Crystal  Space group  Theory  Volume [Å³/atom]  measured
NbIrGe  #187  r2SCAN  15.4  NbIrGe (Pnma): volume = 15.52 Å³/atom (diffraction)